Simulation summary

According to PBEsol, Ag2AuSn (Pmmn) has a mass density of 12.08 g/cc, an average nearest-neighbor distance of 2.900 Å, a cell parameter a of 4.763 Å, a b-axis lattice constant of 5.851 Å, a lattice parameter c of 5.241 Å and an average distance from the Au site to its 12 nearest neighbors of 2.955 Å.
At the PBEsol level, ZrPtSi2 (Pmn2_1) shows a mass density of 9.190 g/cc, an average nearest-neighbor distance of 2.572 Å, a cell parameter a of 4.067 Å, a b-axis lattice constant of 5.749 Å, a lattice parameter c of 5.293 Å and an average distance from the Zr site to its 16 nearest neighbors of 3.089 Å.
At the PBEsol level, europium selenide (EuSe) (Fm-3m) shows a mass density of 7.241 g/cc, an average nearest-neighbor distance of 2.981 Å, a cell parameter a of 5.961 Å and an average distance from the Se site to its 6 nearest neighbors of 2.981 Å. Measurements on it find a density of 6.455 g/cm³ (cubic) and a = 6.19 Å.
According to PBEsol, WZ gallium arsenide has a mass density of 5.286 g/cc, an average nearest-neighbor distance of 2.450 Å, a cell parameter a of 3.993 Å, a lattice parameter c of 6.582 Å and an average distance from the Ga site to its 4 nearest neighbors of 2.453 Å. In experiments on it, a = 3.989, c = 6.564 Å (powder). In experiments on GaAs (cubic, F-43m), the density is 5307 kg/m³ (single crystal).
According to PBEsol, MgCuW2O8 (P2) has a mass density of 7.461 g/cc, an average nearest-neighbor distance of 1.883 Å, a cell parameter a of 4.646 Å, a b-axis lattice constant of 5.687 Å, a lattice parameter c of 4.916 Å and a β angle of the conventional unit cell of 90.78 deg.
At the PBE level, Ni2CsSe2 (I4/mmm) shows a mass density of 5.781 g/cc, an average nearest-neighbor distance of 2.648 Å, a cell parameter a of 4.038 Å, a lattice parameter c of 14.39 Å and an average distance from the Cs site to its 8 nearest neighbors of 3.675 Å. Measurements on it find a = 3.988, c = 14.419 Å (powder X-ray diffraction).
According to PBE+D3(BJ), ordered InSbS1.5Te1.5 (Cm) has a mass density of 5.848 g/cc, an average nearest-neighbor distance of 2.711 Å, a cell parameter a of 19.50 Å, a b-axis lattice constant of 4.062 Å, a lattice parameter c of 6.917 Å and a β angle of the conventional unit cell of 99.28 deg.
At the PBE level, α-tungsten shows a mass density of 18.95 g/cc, an average nearest-neighbor distance of 2.756 Å, a cell parameter a of 3.182 Å and an average distance from the W site to its 8 nearest neighbors of 2.756 Å. In experiments on it, the density is 19.25 g/cm³ (near STP) and a = 3.165 Å (cubic, 293 K, asymmetric X-ray film method).
At the PBE level, InScTe3 (Cc) shows a mass density of 4.836 g/cc, an average nearest-neighbor distance of 2.831 Å, a cell parameter a of 15.29 Å, a b-axis lattice constant of 6.822 Å, a lattice parameter c of 8.534 Å and a β angle of the conventional unit cell of 123.2 deg.
According to PBEsol, B2 nickel monoaluminide has a mass density of 6.042 g/cc, an average nearest-neighbor distance of 2.482 Å, a cell parameter a of 2.866 Å and an average distance from the Ni site to its 12 nearest neighbors of 2.610 Å. When NiAl (Pm-3m) is measured, the density is 5.9 g/cm³ (B2, approximate) and a = 2.881 Å (B2).
At the PBEsol level, CoNiAl2 (R3m) shows a mass density of 5.677 g/cc, a cell parameter a of 2.689 Å, a lattice parameter c of 24.04 Å and an average distance from the Ni site to its 12 nearest neighbors of 2.568 Å.
According to PBEsol, Ni (Fm-3m) (remark: doubtful) has a mass density of 9.366 g/cc. In the lab, it shows a density of 8.9 g/cm³ (cubic, 293 K).
According to PBEsol, Si3N2O3 (Cmc21) has a mass density of 3.669 g/cc, an average nearest-neighbor distance of 1.744 Å, a cell parameter a of 3.329 Å, a b-axis lattice constant of 9.156 Å, a lattice parameter c of 9.519 Å and a mean distance between the Si site and its first-shell neighbors of 1.816 Å.
At the r2SCAN level, V2Se5 (I4/mmm) shows a mass density of 3.450 g/cc, an average nearest-neighbor distance of 2.318 Å, a cell parameter a of 6.444 Å, a lattice parameter c of 11.52 Å and an average distance from the Se site to its 2 nearest neighbors of 2.341 Å.
At the PBE level, Sr2RuHfO6 (P4/mmm) shows a mass density of 6.848 g/cc, an average nearest-neighbor distance of 2.174 Å, a cell parameter a of 4.059 Å, a lattice parameter c of 8.106 Å and an average distance from the Ru site to its 4 nearest neighbors of 2.007 Å.
At the PBE level, TaV3C4 (P-6m2) shows a mass density of 6.941 g/cc, an average nearest-neighbor distance of 2.026 Å, a cell parameter a of 3.550 Å, a lattice parameter c of 8.370 Å and an average distance from the V site to its 5 nearest neighbors of 2.058 Å.
According to r2SCAN, spinel MgTi2O4 (ε_biax = -1% in the (001) plane) has a mass density of 4.030 g/cc, an average nearest-neighbor distance of 1.977 Å, a shortest center-to-vertex distance in the Ti coordination polyhedron of 2.051 Å, a maximum first-shell Ti–neighbour separation r_max of 2.058 Å and a lattice strain perpendicular to the (001) planes of 1.137 %. When unstrained MgTi2O4 (spinel, Fd-3m) is measured, the density is 4.05 g/cm³ (pycnometry).
At the PBE level, NaCl-type silver iodide shows a mass density of 6.684 g/cc, an average nearest-neighbor distance of 3.078 Å, a cell parameter a of 6.156 Å and an average distance from the I site to its 6 nearest neighbors of 3.078 Å. Measurements on AgI (β) find a density of 5.67 g/cm³ (β form or βγ mixture at ordinary temperature).
At the PBEsol level, cubic perovskite LAO (ε_biax = -1.5% in the (001) plane) shows a mass density of 6.750 g/cc, an average nearest-neighbor distance of 2.021 Å, a shortest center-to-vertex distance in the O coordination polyhedron of 1.857 Å, a maximum first-shell O–neighbour separation r_max of 1.907 Å and a lattice strain perpendicular to the (001) planes of 1.129 %. In the lab, unstrained LaAlO3 (perovskite, R-3c) shows a density of 6.532 g/cm³ (from unit-cell volume).
At the PBE level, Ru2Ni2GeSi (P-6m2) shows a mass density of 9.247 g/cc, an average nearest-neighbor distance of 2.428 Å, a cell parameter a of 3.999 Å, a lattice parameter c of 5.447 Å and an average distance from the Ru site to its 14 nearest neighbors of 2.687 Å.
At the PBE+D3(BJ) level, AlNbP2Cl2 (P2/m) shows a mass density of 3.682 g/cc, an average nearest-neighbor distance of 2.470 Å, a cell parameter a of 5.967 Å, a b-axis lattice constant of 2.976 Å, a lattice parameter c of 6.471 Å and a β angle of the conventional unit cell of 97.19 deg.
According to PBEsol, Hf4SiC (Imma) has a mass density of 11.17 g/cc, an average nearest-neighbor distance of 2.329 Å, a cell parameter a of 6.702 Å, a b-axis lattice constant of 6.877 Å, a lattice parameter c of 9.732 Å and a mean distance between the Hf site and its first-shell neighbors of 2.295 Å.
At the PBEsol level, Ba2Zr2V3O12 (R-3) shows a mass density of 5.800 g/cc, an average nearest-neighbor distance of 1.981 Å, a cell parameter a of 5.327 Å, a lattice parameter c of 28.03 Å and a mean distance between the V site and its first-shell neighbors of 1.896 Å.
According to PBE, fluorite-type SnO2 (Fm-3m) (remark: doubtful) has a mass density of 7.420 g/cc. When SnO2 (tetragonal, P42/mnm) is measured, the density is 7 g/cm³.